Calculated properties

tetragonal MgScSe₂I (space group I4̄m2, No. 119), at p = 4.5 GPa
functional: DFT (r2SCAN)
remark: without LO-TO splitting
highest phonon wavenumber at q = 0 (without LO–TO splitting): 330 cm⁻¹

orthorhombic HfZrO₃Se (space group Pmm2, No. 25)
functional: DFT-PBEsol
θD from elastic constants: 277.1 K

monoclinic HfPtSe₄ (space group P2/m, No. 10), -3.6% biaxial (100) strain at constant perpendicular cell length
functional: PBE+D3(BJ)
mean nearest-neighbour distance: 2.562 angstrom
shortest Pt–neighbor distance in the first coordination shell: 2.527 angstrom
longest Pt bond length in the first coordination shell: 2.584 angstrom

pyrite CuS₂, uniaxial strain ε = -1% along [111]
functional: DFT (r2SCAN)
V/N: 16.0 Å3/atom
measured: unstrained CuS2 (Pa-3): volume 16.17 Å³/atom (diffraction)